Calculated properties

optB86b-vdW predicts that Th2S3 [Pnma] has a unit-cell edge length a of 10.853 Å, a lattice parameter b of 3.919 Å and a lattice constant c of 10.815 Å. In experiments on it, a = 10.99, b = 3.96, c = 10.85 Å (diffraction, on the paper's own axes).
r²SCAN+D3 predicts that Bi2WO6 [Pca21] has a unit-cell edge length a of 5.441 Å, a lattice parameter b of 16.446 Å and a lattice constant c of 5.446 Å. As measured, it has a = 5.437, b = 16.43, c = 5.458 Å (diffraction, on the paper's own axes).
r2SCAN gives Be$_2$SiO$_4$ [R$\bar{3}$] a unit-cell edge length a of 12.465 Å and a lattice constant c of 8.241 Å. When it is measured, a = 12.45, c = 8.23 Å (phenakite).
LDA gives Cs$_2$SnP$_2$Se$_6$ [P2$_1$/c] a unit-cell edge length a of 9.819 Å, a lattice parameter b of 12.313 Å, a lattice constant c of 11.070 Å and a unit-cell angle β of 94.44 deg.
vdW-DF3-opt2 gives CsCl-type TiOs a unit-cell edge length a of 3.075 Å. In experiments on TiOs (Pm-3m), a = 3.07 Å (CsCl type).
r2SCAN predicts that Ni$_3$B [Pnma] has a unit-cell edge length a of 5.141 Å, a lattice parameter b of 6.560 Å and a lattice constant c of 4.339 Å. Experimentally, it has a = 5.222, b = 6.617, c = 4.392 Å (293 K, diffraction, on the paper's own axes).
r²SCAN0 gives EuOs4Sb12 [Im-3] a unit-cell edge length a of 9.286 Å. As measured, it has a = 9.319 Å (filled skutterudite).
vdW-DF-cx gives Ta$_4$AlC$_3$ MAX phase a unit-cell edge length a of 3.116 Å and a lattice constant c of 24.136 Å. Experiment gives it a = 3.087, c = 23.7 Å (β (413 MAX phase)).
PBEsol gives alpha-CaF$_2$ a unit-cell edge length a of 5.420 Å. Measurements on CaF2 (Fm-3m) find a = 5.45 Å.
r²SCAN0 gives PbCl2-type ThS2 [Pnma] a unit-cell edge length a of 7.272 Å, a lattice parameter b of 4.300 Å and a lattice constant c of 8.624 Å. Experimentally, it has a = 7.267, b = 4.273, c = 8.615 Å (diffraction, on the paper's own axes).
MS2 gives BeAlSiO4(OH) [P21/c] a unit-cell edge length a of 4.628 Å, a lattice parameter b of 14.316 Å, a lattice constant c of 4.775 Å and a unit-cell angle β of 100.24 deg. In the lab, BeAlSiO4(OH) (P21/c) shows c = 4.633 Å (euclase, monoclinic, single crystal, 300 K, P21/a setting, single-crystal XRD, on the paper's own axes).
AM05 gives antifluorite Rb$_2$O a unit-cell edge length a of 6.772 Å. Experimentally, it has a = 6.74 Å (diffraction).
PBE+D3 gives Zr$_2$Ag [I4/mmm] a unit-cell edge length a of 3.204 Å and a lattice constant c of 12.045 Å. When it is measured, a = 3.253 Å (C11b).
MS2 predicts that CsCuS$_6$ [P$\bar{1}$] has a unit-cell edge length a of 7.349 Å, a lattice parameter b of 10.968 Å, a lattice constant c of 11.235 Å, an interaxial angle alpha of 74.71 deg, a unit-cell angle β of 84.56 deg and an angle between the a and b axes of 78.03 deg.
vdW-DF-cx gives half-Heusler ErPdBi a unit-cell edge length a of 6.597 Å. Experimentally, it has a = 6.595 Å (300 K, powder X-ray diffraction).
PBE+D3 gives BiNbO4 [Pnna] a unit-cell edge length a of 5.736 Å, a lattice parameter b of 11.675 Å and a lattice constant c of 5.020 Å. In experiments on it, a = 5.683, b = 11.717, c = 4.985 Å (diffraction, on the paper's own axes).